DFT results

With PBE, we obtain for the (112̄0) face of In₃PAsSb (No. 156) (8.7 Å film) a VBM depth below vacuum of 4.7 eV.

With PBE, we obtain for the (110) face of NaCl-type MgSe (9.7 Å film) a VBM depth below vacuum of 4.8 eV.

Calculations on the (112̄0) face of In₂GaAs₂Sb (No. 156) (8.6 Å film) with PBE+D4 yield a VBM depth below vacuum of 4.8 eV.

With PBEsol, we obtain for the (101) face of ZrO₂ (No. 137) (8.8 Å film) a VBM depth below vacuum of 6.8 eV.

With LDA, we obtain for a sheet of Al2SeS a VBM depth below vacuum of 6.1 eV.

With PBEsol, we obtain for the (112̄0) face of CdZnO₂ (No. 156) (16.8 Å film) a VBM depth below vacuum of 5.7 eV.

Calculations on the (112̄0) face of ScAlN₂ (No. 156) (8.3 Å film) with PBE yield a VBM depth below vacuum of 4.0 eV.

Calculations on a 2D sheet of Ge₂BiSb₃Te₈ (No. 6) (1 layer) with HSE06@PBE (remark: doubtful) yield a VBM depth below vacuum of 5.3 eV.

With LDA, we obtain for a 2D sheet of CdCl₂ (No. 166) (5 layers) a VBM depth below vacuum of 8.1 eV.

With PW91, we obtain for the (111) face of cuprite (Cu₂O) (9.9 Å film) a VBM depth below vacuum of 4.9 eV. Measurements on it find an ionisation energy of 5.54 eV (cuprite, simple cubic, (111) face, 300 K, photoemission with 6 eV laser light).

With PBEsol, we obtain for the (110) face of Mg₂SSe (No. 123) (13.3 Å film) a VBM depth below vacuum of 5.4 eV.

Calculations on the (100) face of Sn₂SiGe₃ (No. 44) (4.2 Å film, hydrogen-capped) with PBEsol yield a VBM depth below vacuum of 4.8 eV.